With SCAN+rVV10, we obtain for SrMgCdN2 (I4mm) a volume of 17 Å³/atom.
Calculations on HfIn2Pt2 (C2/m, No. 12) with r2SCAN yield a volume of 20 Å³/atom.
Experimentally, NiSi (Pnma) has a volume of 12.10 Å³/atom (diffraction). Calculations on NiSi (I41/amd, No. 141) with PBEsol yield a volume of 11 Å³/atom.
Calculations on GeC (R3m, No. 160) with r2SCAN yield a volume of 12 Å³/atom.